When K3SmGa3B12S12I (P6322) is measured, the optical gap is 2.35 eV (diffuse reflectance). With DD-RSH-CAM, we obtain for K₃SmGa₃B₁₂S₁₂I in P6₃22 (using the r²SCAN-relaxed structure) (remark: 4f levels left out) a calculated band gap of 4.36 eV.

With HSE, we obtain for CePt in Cmcm a spin moment of Ce of 1.01 μB.

Experiment gives PtSb2 (Pa-3) a volume of 22.28 Å³/atom (diffraction). Calculations on pyrite-type platinum diantimonide with GGA-PBE yield a volume of 23.4 Å³ per atom.

Measurements on PdSe2 (Pbca) find a volume of 21.20 Å³/atom (diffraction). With GGA-PBEsol, we obtain for orthorhombic palladium diselenide a volume of 19.4 Å³ per atom.

With PBE0, we obtain for RbFeMo2O8 in P-3m1 a calculated band gap of 4.68 eV.

Measurements on AgNbO3 (Pbcm) find a band gap of 2.8 eV (polycrystal, UV-vis absorption). With rev-vdW-DF2, we obtain for orthorhombic perovskite silver niobium oxide in Pbcm a calculated least direct gap of 1.69 eV.

Calculations on lanthanum oxysulphate in C2/c with r²SCAN+D3 yield a formation energy of -3.00 eV per atom.

Experimentally, LiCuVO4 (Imma) has a saturation moment per atom of 0.1643 μB (single crystal, in a saturating field, along c, 1.3 K, pulsed-field magnetisation). With r²SCAN0, we obtain for distorted inverse spinel lithium copper vanadate a net magnetic moment of 0.14 μB per atom.